With DFT (r2SCAN), we obtain for Al3GaP2Bi2 [C2, #5] (remark: doubtful) an electron effective mass m* of 0.41 mₑ.
Calculations on HfFe5 [F-43m, #216] (under 7.5 GPa) with hybrid DFT (HSE06) yield a density of states within about 0.2 eV of the Fermi energy of 0.173 states/eV per atom, a spin polarization around the Fermi energy of 51.69 % and a largest single-site spin moment (m_max) of 3.151 μB.
With MACE-MPA-0 (machine-learned potential), we obtain for Zr2CrZn3 [R-3m, #166] a ΔEf of -0.1 eV per atom.
Calculations on BaMgO2 [P4/nmm, #129] with DFT-PBEsol (remark: doubtful) yield an orientationally averaged effective hole mass (harmonic average) of 1.458 mₑ.
With DFT-PBEsol, we obtain for Sc2PtGa3 [P3m1, #156] a bulk modulus B of 98 GPa.
When unstrained Cr3Si (Pm-3n) is measured, the volume is 11.81 Å³/atom (diffraction). Calculations on A15 Cr3Si (-3.6% (001) biaxial strain) with revTPSS yield a cell volume per atom of 11 Å^3/atom.
Calculations on ScIn3BN5 [R3m, #160] with DFT-PBEsol (remark: without LO-TO splitting) yield a highest phonon wavenumber at q = 0 (without LO–TO splitting) of 1156 cm^-1.
With DFT (r2SCAN), we obtain for TiV2C2N [C2, #5] a cell volume per atom of 9 Å^3/atom.
Calculations on Rh3In [Pm-3m, #221] (keeping the Pt3In lattice) with hybrid DFT (HSE06) (remark: without LO-TO splitting) yield a highest phonon wavenumber at q = 0 (without LO–TO splitting) of 185 cm^-1.
With DFT-PBEsol, we obtain for CdZn5O6 [P31m, #157] a computed min. direct gap of 0.409 eV.
Experimentally, MgNb2O6 (Pbcn) has an optical gap of 4.2 eV (single crystal, 15 K, optical absorption edge). Calculations on MgNb2O6 [C2/m, #12] with hybrid DFT (HSE06) (remark: doubtful: the cells may differ in a second way, such as a distortion that only some of them made, so their differences needn't come from the stated change) yield a computed min. direct gap of 5.631 eV.
Calculations on SrZnSi2N4 [I-4, #82] with vdW-DF (remark: doubtful: it includes the strain energy of another functional's geometry) yield a ΔEf of -1.0 eV per atom.
Calculations on CaAgSn [C2, #5] with rev-vdW-DF2 yield a density of states within about 0.4 eV of the Fermi energy of 0.331 states/eV per atom.
Calculations on In4BSb5 [Imm2, #44] (+1% equibiaxial strain in (001), other strain components zero) with DFT (r2SCAN) yield a softest optical mode frequency at q = 0 (negative if unstable) of 37.07 cm^-1.
With DFT-PBEsol, we obtain for CsNa2SbO4 [I-42m] a ΔEf of -1.6 eV per atom.
With WC, we obtain for Nb3Rh [Pm-3n] (-0.75% biaxial strain in the (001) plane) a density of states within about 0.2 eV of the Fermi energy of 0.792 states/eV per atom.
Calculations on ZrMoGe4 [Cmmm, #65] with hybrid DFT (HSE06) (remark: doubtful: it includes the strain energy of another functional's geometry) yield a ΔEf of -0.2 eV per atom.
With DFT (r2SCAN), we obtain for Nb2W2VC5 [P3m1, #156] a density of states within about 0.2 eV of the Fermi energy of 0.569 states/eV per atom.
With DFT-PBEsol, we obtain for Ir2CoGa [P4/mmm, #123] (remark: not the ground state) a magnetic moment per atom of 0.4 μB/atom.
Calculations on SrScIr4 [F-43m, #216] with DFT (r2SCAN) yield a density of states within about 0.2 eV of the Fermi energy of 0.874 states/eV per atom, an isotropic shear modulus μ (Hill approximation) of 51.72 GPa, an isotropic Young's modulus in the Voigt–Reuss–Hill (VRH) scheme of 142.6 GPa, an elastic tensor component C11 of 243.1 GPa, an elastic tensor component C12 of 171.9 GPa and an elastic tensor component C44 of 66.42 GPa.
With DFT (r2SCAN), we obtain for La2InCuSi2 [P-6m2] a cell volume per atom of 24 Å^3/atom.
Calculations on CdHgSeTe [P3m1, #156] with DFT (LDA) (remark: doubtful: it includes the strain energy of another functional's geometry) yield a ΔEf of -0.3 eV per atom.
Calculations on SiSe2 [P6322, #182] with N12 yield a softest optical mode frequency at q = 0 (negative if unstable) of -137.4 cm^-1.
With DFT-PBEsol, we obtain for RbLi2OCl [P4/mmm, #123] a ΔEf of -1.5 eV per atom.
Calculations on Co2FeSn3 [Cmmm, #65] with DFT-PBEsol (remark: not the ground state) yield a softest optical mode frequency at q = 0 (negative if unstable) of 90.95 cm^-1.
Calculations on LaNi3ZnAl [P2/m, #10] with DFT (r2SCAN) yield a mean bond length between the La site and its 18 nearest neighbours of 3.178 angstrom.
With SevenNet-l3i5 (machine-learned potential), we obtain for Zr6PtBiSb [P-6] a cell volume per atom of 23 Å^3/atom.
Calculations on ZrAgAu4 [F-43m, #216] (keeping the ZrAgCu4 lattice) with DFT (r2SCAN) yield a density of states within about 0.2 eV of the Fermi energy of 0.352 states/eV per atom.
With DFT-PBEsol, we obtain for NaMgAsO4 [I-4, #82] an isotropic shear modulus μ (Hill approximation) of 18.07 GPa, an isotropic Young's modulus in the Voigt–Reuss–Hill (VRH) scheme of 47.85 GPa, an elastic tensor component C11 of 76.19 GPa, an elastic tensor component C12 of 32.16 GPa and an elastic tensor component C13 of 36.33 GPa.
With DFT-PBEsol, we obtain for GeS2 [I-42d, #122] (-1.2% (110) biaxial strain) a softest optical mode frequency at q = 0 (negative if unstable) of 88.49 cm^-1.
With HSE06+D3(BJ), we obtain for ScAs3S6 [R3m, #160] (remark: without LO-TO splitting) a highest phonon wavenumber at q = 0 (without LO–TO splitting) of 398 cm^-1.
With DFT (LDA), we obtain for Cu2FeSiS4 [I-42m, #121] (remark: not the ground state) a computed Eg of 0.0 eV.